Formula & Symmetry & Case & Method & Remark & Result & experiment \\
\hline
GdPt$_2$In & P6$_3$/mmc & - & DFT (r2SCAN) & the magnetic order is undecided & magnetization M 1.80 μ_B/atom & - \\
cubic BaFeO3 & Pm-3m & - & DFT (r2SCAN) & - & magnetization M 0.80 μ_B/atom & saturation moment per atom = 0.7 μB (cubic perovskite, powder, in a saturating field, magnetisation) \\
CaYPt$_2$ & Fm-3m & - & DFT (r2SCAN) & - & V/N 20.8 Å³/atom & - \\
yttrium sesquitelluride (Y$_2$Te$_3$) & C2/m & - & hybrid DFT (HSE06) & - & ΔE$_f$ -1.68 eV/atom & - \\
Pb$_2$HgO$_2$Cl$_2$ & C2/m & - & DD-r2SCANH with spin-orbit coupling & - & E$_g$^dir − E$_g$ (DD-r2SCANH) 0.13 eV & - \\
silver sulfide bromide (Ag$_3$SBr) & Fmm2 & (100)-oriented surface & the study of adsorption in HSE06+D4 (starting from r2SCAN's structures) & - & E$_{ads}$ of CO (HSE06+D4) -0.37 eV & - \\
Na$_2$MgF$_4$ & I4/mmm & - & DFT (r2SCAN) & - & bulk modulus K 61 GPa & - \\
PbGeS2 & P21 & - & hybrid DFT (HSE06) & - & calculated energy band gap 1.45 eV & - \\
NaSrPd$_4$ & Cmmm & - & DFT-LDA & - & shear modulus G 34 GPa; elastic modulus 90 GPa & - \\
GaSb–GaAs mixed crystal with 20% GaAs and Zn impurities at a density of 10^18.2 cm⁻³ (growth conditions: 450 °C, anion share 0.3) & - & - & HSE (33% exact exchange) defect energies in mass action & an upper limit & log10 of the number of compensating elementary charges per cm³ 12 & - \\
crystal of WS$_2$ grown at anion share 0.9 and a temperature of 950 °C, with niobium doping of 10^20.68 per cm³ & - & - & HSE06 defect energies in mass action & - & log₁₀ of the hole density in cm⁻³ 20.68; μ − μ$_{sat}$ 0.0723 eV & - \\
silicon (dopant: boron, concentration: 10^18.9 atoms/cm³, growth temperature: 1050 °C) & - & - & HSE with exchange set by host (25% Si, 33% Ge) & - & log₁₀ of the hole density in cm⁻³ 18.90; acceptor level E$_A$ 0.0283 eV; μ − μ$_{sat}$ -0.190 eV & - \\
ThUNi$_2$Sn$_2$ & P-4m2 & - & DFT (r2SCAN) & - & ΔE$_f$ -0.55 eV/atom & - \\
Ga$_2$SnO$_4$Cl$_2$ & C2/m & - & r2SCAN+rVV10 & - & calculated smallest valence-to-conduction band separation at the same k-point 2.90 eV & - \\
IrBe$_2$B$_2$(114) slab & I4/mmm & - & DFT (PBE) & - & surface energy γ 0.77 J/m2 & - \\
Cs$_{10}$Cd$_2$O$_7$ & P-1 & - & DFT (PBE) & - & magnetization M 0.00 μ_B/atom & - \\
Lu5ScGa10O24 & I-4c2 & - & hybrid DFT (HSE06) & - & calculated energy band gap 5.25 eV & - \\
HfO2: polar orthorhombic HfO2 with 1 O and 2 Ti added, and 2 Hf removed, in charge state −2, structure 932e7e & - & - & DFT (r2SCAN) & - & energy change from the start -0.32 eV & - \\
Lu$_2$MgTe$_4$ & Fd-3m & - & r2SCAN+rVV10 & - & magnetization M 0.00 μ_B/atom & - \\
Ca(OH)2 & Pnma & - & r2SCAN+rVV10 & - & ρ 2.54 g/cm³; energy of cohesion 4.56 eV/atom & Ca(OH)2 (P-3m1): cohesive energy = 2097.9 kJ/mol (298 K, enthalpy of atomisation at 298.15 K); Ca(OH)2 (portlandite, P-3m1): density = 2.23 g/cm³ (given as specific gravity) \\
WB$_2$P$_4$ & P6$_3$mc & - & G0W0 with spin-orbit coupling & - & calculated energy band gap 0.82 eV & - \\
scandium orthophosphate (ScPO$_4$) & Cmcm & (110)-oriented surface & DFT (r2SCAN) & - & surface energy γ 1.47 J/m2 & - \\
SmNiGe & I4$_1$md & - & DFT (PBEsol) & 4f moments left out & magnetization M 0.00 μ_B/atom & - \\
RbIr$_2$Sb$_2$ & I4/mmm & - & DFT (r2SCAN) & - & V/N 26.6 Å³/atom & - \\
Ba2NiMnO6 & P-3m1 & - & r2SCAN+U & - & ΔE$_f$ -2.21 eV/atom & - \\
PdGa2 & Fm-3m & interstitial H & DFT (r2SCAN) & - & binding energy for single-H insertion -0.57 eV; volume occupied by a single inserted H atom -4.6 Å3; total magnetic moment of the cell with one extra H atom relative to the pristine cell 0.00 μB & - \\
BaMg2BiSb & P3m1 & - & hybrid DFT (HSE06) & - & magnetization M 0.00 μ_B/atom & - \\
NbTe$_2$I$_2$ & C2/m & - & vdW-DF-cx & - & magnetization M 0.00 μ_B/atom & - \\
ScTiRu2 & Fm-3m & - & r2SCAN+rVV10 & - & V/N 15.1 Å³/atom & - \\
LiMgCl$_3$ & C2/m & - & r2SCAN+rVV10 & - & magnetization M 0.00 μ_B/atom & - \\
WMoO6 & P-1 & - & r2SCAN+rVV10 & - & magnetization M 0.00 μ_B/atom & - \\
YTa$_5$Ru$_4$ & P4/mmm & - & DFT (r2SCAN) & the magnetic order is undecided & maximum local magnetic moment 0.27 μB; magnetisation μ$_{0M}$ 0.07 T; absolute value of the spin polarization at E$_F$ 3 %; energy of the lowest non-ferromagnetic order relative to the ferromagnetic state 0.0 meV per magnetic atom & - \\